{"formula": "TiPt6Pd", "sg": "P4/mmm", "case": "at 15 GPa", "xc": "PBEsol", "density of states within about 0.2 eV of the Fermi level [states/eV per atom]": 0.854}
{"formula": "Fe2Si", "sg": "P-3m1", "case": "-0.5% biaxial strain in the (0001) plane", "xc": "TM", "density of states within about 0.2 eV of the Fermi level [states/eV per atom]": 0.444, "spin polarisation near the Fermi level [%]": 84.71, "largest spin moment on one atom [μB]": 2.573, "energy relative to the unstrained cell [meV/atom]": 1.014, "mean in-plane stress, positive in tension [GPa]": -2.984}
{"formula": "AlTi₂", "sg": "#140", "xc": "r2SCAN+rVV10", "density of states within about 0.2 eV of the Fermi level [states/eV per atom]": 1.040}
{"formula": "PtSnTiSe₆", "sg": "#156", "case": "+1.2% biaxial strain in the (0001) plane", "xc": "HSE06+D3(BJ)", "density of states within about 0.2 eV of the Fermi level [states/eV per atom]": 0.096, "energy relative to the unstrained cell [meV/atom]": 3.153, "mean in-plane stress, positive in tension [GPa]": 1.878}
{"formula": "TiTaN₂", "sg": "#36", "xc": "LDA", "density of states within about 0.2 eV of the Fermi level [states/eV per atom]": 0.579}
{"formula": "NiTi", "sg": "P21/m", "case": "+3.6% shear strain between [100] and [010]", "xc": "PBEsol", "remark": "doubtful: it relaxed to a cell whose proportions differ from the given one's by over 8%", "density of states within about 0.2 eV of the Fermi level [states/eV per atom]": 0.702, "mean Fermi velocity [10⁵ m/s]": 2.039, "energy relative to the unstrained cell [meV/atom]": 5.019, "shear stress [GPa]": 3.332}
{"formula": "gamma′-tetracobalt nitride", "xc": "LDA", "density of states within about 0.2 eV of the Fermi level [states/eV per atom]": 1.443, "spin polarisation near the Fermi level [%]": -74.17, "largest spin moment on one atom [μB]": 1.846, "measured": "Co4N (Pm-3m): ordered moment 1.75 μB (film, for Co, 17 K, polarised neutron reflectivity at 0.5 T)"}
{"formula": "Cu₃Si₂", "sg": "#166", "case": "+2.25% shear strain between [0001] and [1-100]", "xc": "optB88-vdW", "density of states within about 0.2 eV of the Fermi level [states/eV per atom]": 0.270}
{"formula": "NiPtIrTa", "sg": "#119", "xc": "r2SCAN+rVV10", "density of states within about 0.2 eV of the Fermi level [states/eV per atom]": 0.672, "mean Fermi velocity [10⁵ m/s]": 3.589}
{"formula": "Al₂La₂Y", "sg": "#65", "xc": "PBEsol", "density of states within about 0.2 eV of the Fermi level [states/eV per atom]": 1.490, "shear modulus (Hill average) [GPa]": 19.28, "Young's modulus (Hill average) [GPa]": 50.17, "Drude plasma energy (mean over directions) [eV]": 3.045, "resistivity times mean free path, ρλ (mean over directions) [10⁻¹⁶ Ω m²]": 15.16, "Poisson's ratio (Hill average)": 0.301}
{"formula": "Pt₃SeS₃Te₂", "sg": "#156", "case": "+1.2% biaxial strain in the (0001) plane", "xc": "LDA", "density of states within about 0.2 eV of the Fermi level [states/eV per atom]": 0.399}
{"formula": "PtCaN", "sg": "#131", "case": "+4.5% biaxial strain in the (110) plane", "xc": "PBEsol", "density of states within about 0.2 eV of the Fermi level [states/eV per atom]": 0.284, "energy relative to the unstrained cell [meV/atom]": 21.79, "mean in-plane stress, positive in tension [GPa]": 4.422}
{"formula": "Sn₇C", "sg": "#215", "xc": "HSE06", "density of states within about 0.2 eV of the Fermi level [states/eV per atom]": 0.177}
{"formula": "Ga₂SrSi₂", "sg": "#164", "xc": "MS-B86bl", "density of states within about 0.2 eV of the Fermi level [states/eV per atom]": 0.168}
{"formula": "V2Pd", "sg": "P4/nmm", "xc": "SCAN+rVV10", "density of states within about 0.2 eV of the Fermi level [states/eV per atom]": 0.887}
{"formula": "CoLaC₂", "sg": "#38", "xc": "PBEsol", "density of states within about 0.2 eV of the Fermi level [states/eV per atom]": 0.401, "mean Fermi velocity [10⁵ m/s]": 2.028, "Drude plasma energy (mean over directions) [eV]": 1.841, "resistivity times mean free path, ρλ (mean over directions) [10⁻¹⁶ Ω m²]": 33.29}